DFT results

CGeSi<sub>14</sub> (space group Pm) by MACE-MPA-0 (machine-learned potential) => shear modulus (Hill average) 45.04 GPa, Young's modulus (Hill average) 113.3 GPa, highest zone-centre vibration of the computed cell 495.6 cm⁻¹, energy of mixing from CSi7 and GeSi7 in the Pm structure 25.17 meV/atom, Poisson's ratio (Hill average) 0.258, Vickers hardness (empirical estimate) 6.802 GPa
cubic strontium titanium oxide (space group Pm-3m) by AM05+U => shear modulus (Hill average) 114.5 GPa, Young's modulus (Hill average) 282.6 GPa, elastic constant C11 337.3 GPa, elastic constant C12 96.47 GPa, elastic constant C44 110.8 GPa [lab value: shear modulus = 117 GPa (cubic perovskite), Young's modulus = 267 GPa, C11 = 311.6 GPa (cubic perovskite, single crystal, 295 K, resonant ultrasound spectroscopy), C12 = 102.5 GPa (cubic perovskite, single crystal, 295 K), C44 = 124 GPa (single crystal)]
In<sub>3</sub>N<sub>8</sub>Sc<sub>3</sub>Y<sub>2</sub> (space group Pm) by PET-OMat-S (machine-learned potential) => shear modulus (Hill average) 104.2 GPa, Young's modulus (Hill average) 257.7 GPa, highest zone-centre vibration of the computed cell 595.5 cm⁻¹, energy of mixing from Sc3YN4 and In3YN4 in the P21/m structure 35.50 meV/atom, Poisson's ratio (Hill average) 0.236, longitudinal speed of sound in a polycrystal 6.991 km/s
ZnSiN2 (space group R3m) by PET-OMAD-S (machine-learned potential) => shear modulus (Hill average) 91.38 GPa, Young's modulus (Hill average) 234.8 GPa, elastic constant C11 326.0 GPa, elastic constant C12 114.3 GPa, elastic constant C13 97.73 GPa, elastic constant C33 363.1 GPa
platinum monosulfide (space group P4<sub>2</sub>/mmc) by MACE-MPA-0 (machine-learned potential) => shear modulus (Hill average) 27.07 GPa, Young's modulus (Hill average) 75.56 GPa, elastic constant C11 160.6 GPa, elastic constant C12 58.71 GPa, elastic constant C13 116.4 GPa, elastic constant C33 280.6 GPa
N<sub>7</sub>Sc<sub>4</sub>Y<sub>3</sub> (space group C2/m) by PET-OMat-S (machine-learned potential) => shear modulus (Hill average) 129.8 GPa, Young's modulus (Hill average) 310.8 GPa, Poisson's ratio (Hill average) 0.198
α-elemental iron by MEAM (force field) => shear modulus (Hill average) 86.20 GPa, Young's modulus (Hill average) 221.9 GPa, elastic constant C11 242.3 GPa, elastic constant C12 139.0 GPa, elastic constant C44 121.5 GPa, Poisson's ratio (Hill average) 0.287 [lab value: shear modulus = 81.6 GPa (bcc), Young's modulus = 207 GPa (ingot iron), C11 = 237 GPa (bcc, 250 K), C12 = 135.44 GPa (single crystal, 300 K), C44 = 116.4 GPa (α, single crystal), Poisson's ratio = 0.28 (welded)]
diamond-cubic Ge (space group Fd-3m) by SevenNet-l3i5 (machine-learned potential) => shear modulus (Hill average) 26.77 GPa, Young's modulus (Hill average) 69.98 GPa, elastic constant C11 92.75 GPa, elastic constant C12 44.33 GPa, elastic constant C44 28.62 GPa, Poisson's ratio (Hill average) 0.307 [lab value: shear modulus = 54.8 GPa, Young's modulus = 141 GPa (orientation average), C11 = 129.2 GPa (single crystal, 273 K, high purity), C12 = 47.9 GPa (diamond, single crystal), C44 = 66.8 GPa (diamond cubic, single crystal, 298 K, n-type, 45 ohm cm), Poisson's ratio = 0.207 (isotropic average of measured elastic constants)]
gallium(III) antimonide by rev-vdW-DF2 (remark: doubtful) => shear modulus (Hill average) 24.58 GPa, Young's modulus (Hill average) 62.18 GPa, elastic constant C11 68.55 GPa, elastic constant C12 31.79 GPa, elastic constant C44 29.87 GPa, Poisson's ratio (Hill average) 0.265 [lab value: shear modulus = 34.2 GPa (isotropic average of measured elastic constants), Young's modulus = 88 GPa (zincblende, isotropic polycrystal average), C11 = 88.39 GPa (single crystal, 298 K), C12 = 40.33 GPa (single crystal, 293 K, ultrasonic), C44 = 43.3 GPa (single crystal, 298 K, adiabatic), Poisson's ratio = 0.3 (sphalerite)]
Ir<sub>3</sub>Ni (space group Pm-3m) by SevenNet-l3i5 (machine-learned potential) => shear modulus (Hill average) 110.8 GPa, Young's modulus (Hill average) 298.4 GPa, highest zone-centre vibration of the computed cell 180.6 cm⁻¹, energy of mixing from Ir and Ni in the Fm-3m structure 22.00 meV/atom, Poisson's ratio (Hill average) 0.346, longitudinal speed of sound in a polycrystal 4.933 km/s
platinum by SevenNet-l3i5 (machine-learned potential) => shear modulus (Hill average) 56.77 GPa, Young's modulus (Hill average) 158.2 GPa, elastic constant C11 295.2 GPa, elastic constant C12 224.1 GPa, elastic constant C44 77.67 GPa, Poisson's ratio (Hill average) 0.394 [lab value: shear modulus = 64 GPa (approximate, depends on sample preparation), Young's modulus = 166 GPa (fcc), C11 = 347 GPa (cubic, single crystal, 298 K), C12 = 250.7 GPa (fcc, 298 K), C44 = 76 GPa (fcc), Poisson's ratio = 0.38 (fcc, commercial purity)]
AlCu<sub>2</sub>InO<sub>4</sub> (space group C2/m) by DFT-PBEsol => shear modulus (Hill average) 54.09 GPa, Young's modulus (Hill average) 145.2 GPa, Poisson's ratio (Hill average) 0.342
MoO<sub>12</sub>Re<sub>3</sub> (space group P4/mmm) by MACE-MPA-0 (machine-learned potential) => shear modulus (Hill average) 109.8 GPa, Young's modulus (Hill average) 280.6 GPa, highest zone-centre vibration of the computed cell 967.5 cm⁻¹
Sc4InN5 (space group R-3m) by MACE-MPA-0 (machine-learned potential) => shear modulus (Hill average) 127.4 GPa, Young's modulus (Hill average) 310.3 GPa, elastic constant C11 391.4 GPa, elastic constant C12 104.0 GPa, elastic constant C13 82.12 GPa, elastic constant C33 337.3 GPa
HfTiS4 (space group Pc) by MACE-MPA-0 (machine-learned potential) => shear modulus (Hill average) 36.26 GPa, Young's modulus (Hill average) 92.06 GPa, Poisson's ratio (Hill average) 0.269, longitudinal speed of sound in a polycrystal 4.669 km/s, transverse speed of sound in a polycrystal 2.623 km/s, elastic Debye temperature 327.8 K
GaInPSb (space group R3m) by DFT-r2SCAN => shear modulus (Hill average) 34.35 GPa, Young's modulus (Hill average) 86.58 GPa, elastic constant C11 113.2 GPa, elastic constant C12 37.46 GPa, elastic constant C13 29.50 GPa, elastic constant C33 122.5 GPa